Calculated properties

compound, symmetry, system, functional, remark, result, observed
HfAg2RbCsSe4, P2, "neutral V(Ag) (site 1 of 2), 36-atom cell", r2SCAN, -, mean radial shift ⟨Δr⟩ of the defect's first neighbours (negative if inward) 0.021 angstrom; maximum atomic displacement in the host lattice 0.204 angstrom, -
Mg2Ag3In, Cmmm, "(010) surface, 13.9 Å film", r2SCAN, -, surface energy γ 0.73 J/m^2, -
stannite ZnCu2GeTe4, -, "Zr(Zn), 1 in 4", r²SCAN+rVV10, -, substitution energy E_sub 0.07 eV, -
cobalt molybdenum silicide Co2MoSi3, R3m, "Sb(Si) (site 1 of 3), 1 in 12", r2SCAN, -, a-axis length 3.844 angstrom; length of lattice vector c 19.23 angstrom; mean dopant–neighbour distance over the 10 closest atoms 2.665 angstrom; per-atom volume change ΔV/V_0 2.995 %, -
HfSi2C3, Imm2, "Lu(Hf), 1 in 9", PBEsol, -, substitution energy E_sub 1.24 eV, -
Ti2V4MoWSi4, Cm, -, r2SCAN, -, shear sound speed (polycrystalline) 2.738 km/s; Debye temperature from elastic constants 382.6 K, -
YSc2H3I6, Cm, -, LDA, -, hole effective mass (harmonic mean over directions) 1.316 m0, -
hafnium rhodium arsenide HfRhAs, -, "(10-10) thin film, about 11 Å thick (on the ordered crystal's own axes)", r2SCAN, -, E_vac − E_F 3.68 eV, -
Pd-Au-In compound Pd5AuIn3, P6_3/mcm, "Li(Pd) (14-fold site), 1 in 20", HSE06, -, N(E) within ~0.4 eV of E_F 0.289 states/eV per atom, -
PtSn3S5Te3, Cm, "In(Sn) (site 1 of 3), 1 in 6", rVV10, -, a-axis length 25.05 angstrom; b-axis lattice constant 3.821 angstrom; length of lattice vector c 6.733 angstrom; mean dopant–neighbour distance over the 6 closest atoms 2.833 angstrom; per-atom volume change ΔV/V_0 -0.250 %, -
SC16 GaAs(001) slab, -, 10.4 Å film, r2SCAN, -, surface energy γ 0.54 J/m^2, "GaAs (F-43m): surface energy 0.76 J/m² ((110) face, fracture surface energy)"
Fe4Pt3Ni5, Amm2, "neutral Fe-on-Pt antisite (next to 6 Fe and 6 Ni), 24-atom cell", r²SCAN+rVV10, -, N(E) within ~0.4 eV of E_F 0.732 states/eV per atom; spin polarisation of the electronic states near the Fermi level -61.74 %; cell spin magnetic moment 37.38 μB; maximum atom-resolved spin moment 3.281 μB, -
francium nickel fluoride Fr2NiF6, Fm-3m, -, PBEsol, -, a-axis length 9.005 angstrom, -
barium zirconium nitride BaZrN2, P4/nmm, "(100) face, 4.1 Å film", HSE12s, -, calculated energy gap 1.94 eV, "bulk BaZrN2 (P4/nmm): band gap 1.97 eV (polycrystal, optical absorption edge)"
CuAl2-type Sn2Fe, -, "Nb(Fe), 25% Nb", PBEsol, not the ground state, N(E) within ~0.4 eV of E_F 0.670 states/eV per atom; spin polarisation of the electronic states near the Fermi level -23.37 %; cell spin magnetic moment 3.836 μB; maximum atom-resolved spin moment 1.955 μB, -
PtHf2Se4Te2, Cm, -, HSE06+D3, -, a-axis length 19.04 angstrom; b-axis lattice constant 3.804 angstrom; length of lattice vector c 6.392 angstrom; density 8.060 g/cc; mean NN distance 2.606 angstrom; angle β between the conventional lattice vectors a and c 91.21 °, -
PtPS, P213, "Se substituting for S, 1 in 16", r2SCAN, -, substitution energy E_sub 0.31 eV, -
Zn5Mg3S5Se3, Pm, "Li(Zn) (site 4 of 5), 1 in 10", PBEsol, -, calculated largest energy gap near the Fermi level 1.842 eV; calculated HOMO-LUMO gap 0.000 eV, -
calcium zinc oxide Ca2ZnO3, Cmc2_1, "(110) face, 11.2 Å film", EV93, "doubtful: the cells may differ in a second way, such as a distortion that only some of them made, so their differences needn't come from the stated change", E_vac − E_CBM 1.81 eV, -
Sr4Mg3Ag, -, "(110) film, about 11 Å thick (on the ordered crystal's own axes), with Eu for the outermost Sr", PBEsol, -, mean NN distance 3.305 angstrom; z_max − z_min of the atomic positions 8.584 angstrom; separation between a replacement atom and the closest atom in the rest of the thin film 3.347 angstrom, -
calcium zinc fluoride CaZn3F8, Cm, -, DD-r²SCANH, -, calculated largest energy gap near the Fermi level 9.933 eV; calculated HOMO-LUMO gap 9.933 eV, -
SrSiO3, Pm-3m, "Cu(Si), 1 in 8", revM11, "doubtful: the moment doesn't fit the electron count, so bands are partly filled on this k-mesh", calculated largest energy gap near the Fermi level 4.909 eV; calculated HOMO-LUMO gap 0.000 eV; cell spin magnetic moment 2.5 μB; maximum atom-resolved spin moment 1.107 μB, -
yttrium gallium iodide YGaI, P-3m1, -, rVV10, -, V/N 29.3 Å^3/atom, -
sodium lutetium selenide NaLuSe2, R-3m, "(11-20) face, 10.0 Å film", sX-LDA, doubtful: it includes the strain energy of another functional's geometry, surface energy γ 0.90 J/m^2, -
Ir-Co-Al compound IrCo2Al4, R-3m, -, HSE06, -, N(E) within ~0.2 eV of E_F 0.469 states/eV per atom, -
In-Sn compound In2Sn7, P-31m, "(10-10) face, 14.8 Å film", PBEsol, -, mean NN distance 3.172 angstrom; z_max − z_min of the slab's atomic positions 13.04 angstrom; separation of the closest pair of atoms 3.068 angstrom, -
Si5C3, I-42m, "neutral Si vacancy (3-fold site), 40-atom cell, C-rich", PBEsol, doubtful: a label or description may not fit the structure that was computed, defect formation enthalpy ΔH_f 2.37 eV, -
YLaO2Te, I4mm, -, SevenNet-l3i5 (machine-learned potential), -, V/N 21.1 Å^3/atom, -
Sn3Ge6Si14P, P1, close pair, vdW-DF-cx, doubtful: it includes the strain energy of another functional's geometry, pair binding energy (negative = bound) 0.697 eV, -
hafnium niobium silicide HfNb2Si2, -, "(100) thin film, about 10 Å thick (on the ordered crystal's own axes), with Ta for the outermost Nb", PBEsol, -, N(E) within ~0.2 eV of E_F 0.694 states/eV per atom, -
Mo-Co-Ga compound MoCoGa, I4mm, "(100) face, 11.0 Å film", vdW-DF2, doubtful, E_vac − E_F 4.38 eV, -
CaNi4Sb2, P42/mnm, "(100) surface, 7.5 Å film", LDA, doubtful: it includes the strain energy of another functional's geometry, surface energy γ 1.28 J/m^2, -